Calculated properties

At the PBE0 level, Ni2TiAl (space group Fm-3m) shows a formation enthalpy of -0.64 eV/atom. According to rev-vdW-DF2, L12 uranium trialuminide has a formation enthalpy of -0.13 eV/atom. Experiment gives UAl3 (Pm-3m) a formation enthalpy of -0.296 eV/atom (298 K). According to PET-OMat (a learned potential that was trained on PBE), at its own relaxed structure and not DFT's, CeIr2 (space group Fd-3m) has a formation enthalpy of -0.79 eV/atom. At the r2SCAN level, manganocolumbite (manganese niobate) shows a formation enthalpy of -2.76 eV/atom. At the revPBE level, CuNb3O8 (space group P21/c) shows a formation enthalpy of -2.19 eV/atom. At the PBEsol level, L21 Co2TiSn shows a formation enthalpy of -0.41 eV/atom. As measured, it has a formation enthalpy of -154 kJ/mol (powder, 298 K, high-temperature direct synthesis calorimetry). According to revPBE, half-Heusler ErPdBi has a formation enthalpy of -0.91 eV/atom. According to vdW-DF3-opt2, Ti2CS (space group P63/mmc) has a formation enthalpy of -1.39 eV/atom. According to BLYP, hexagonal Laves phase TaFe2 has a formation enthalpy of -0.18 eV/atom. Experimentally, it has a formation enthalpy of -13.8 kcal/mol (298 K). At the LDA level, ThSi2-type barium digermanide (space group I41/amd, No. 141) shows a formation enthalpy of -0.58 eV/atom. According to rev-vdW-DF2, L12 FePd3 (space group Pm-3m) has a formation enthalpy of -0.09 eV/atom. In the lab, it shows a formation enthalpy of -63.99 kJ/mol (high-temperature direct synthesis calorimetry). According to r2SCANh, D019 yttrium trialuminide has a formation enthalpy of -0.48 eV/atom. In experiments on YAl3 (P63/mmc), the formation enthalpy is -185.6 kJ/mol (Calvet calorimetry). According to r2SCAN, Cs2CdGe3Se8 (space group P212121, No. 19) has a formation enthalpy of -0.76 eV/atom. According to r2SCAN, monoclinic CuF2 (space group P21/c) has a formation enthalpy of -1.83 eV/atom. When it is measured, the formation enthalpy is -544 kJ/mol (298 K, thermochemical tables). According to RPBE, Mn15Si26 (space group I-42d, No. 122) has a formation enthalpy of -0.38 eV/atom. According to vdW-DF-cx, LaIn3 (space group Pm-3m, No. 221) has a formation enthalpy of -0.52 eV/atom. In experiments on it, the formation enthalpy is -49.94 kcal/mol (AuCu3 type, 298 K, DTA). According to HSEsol, perovskite rubidium manganese trifluoride (space group Pm-3m, No. 221) has a formation enthalpy of -2.96 eV/atom. According to RPBE, fluorite TbO2 (space group Fm-3m) (4f electrons in the valence) has a formation enthalpy of -2.84 eV/atom. In experiments on it, the formation enthalpy is -972 kJ/mol (fluorite). According to revPBE+D3, CeRu2Si2 (space group I4/mmm, No. 139) has a formation enthalpy of -0.89 eV/atom. According to PBEsol, chalcopyrite lithium indium telluride has a formation enthalpy of -0.57 eV/atom. At the RPBE level, Bi2Ga4O9 (space group Pbam, No. 55) shows a formation enthalpy of -1.48 eV/atom. At the PBE0 level, Na3Si17 (space group Fd-3m, No. 227) shows a formation enthalpy of 0.04 eV/atom. According to vdW-DF2, wurtzite magnesium telluride has a formation enthalpy of -1.03 eV/atom. In the lab, MgTe (P63mc) shows a formation enthalpy of -209.2 kJ/mol (wurtzite, 298 K). At the B3LYP level, GdPd (space group Cmcm, No. 63) shows a formation enthalpy of -1.06 eV/atom. In experiments on GdPd (Cmcm), the formation enthalpy is -165.2 kJ/mol (powder, direct synthesis calorimetry). According to MS2, alpha-strontium metatantalate has a formation enthalpy of -3.07 eV/atom. According to PBE, CsBiGeS4 (space group P21/c) has a formation enthalpy of -0.67 eV/atom. According to r2SCAN+D3, hexagonal Pd2Ge has a formation enthalpy of -0.54 eV/atom. At the rev-vdW-DF2 level, YNiAl (space group P-62m, No. 189) shows a formation enthalpy of -0.64 eV/atom. At the vdW-DF2 level, orthorhombic perovskite sodium magnesium fluoride shows a formation enthalpy of -3.58 eV/atom. When it is measured, the formation enthalpy is -1702 kJ/mol, or -3.527 eV/atom (powder, 298 K, precipitation calorimetry). According to HSE06, calcium magnesium silicide (CaMgSi) (space group Pnma, No. 62) has a formation enthalpy of -0.47 eV/atom. According to r2SCAN+D3, spinel zinc cobaltite has a formation enthalpy of -1.52 eV/atom. According to HSE06, NiSO4·H2O (space group C2/c, No. 15) has a formation enthalpy of -1.39 eV/atom.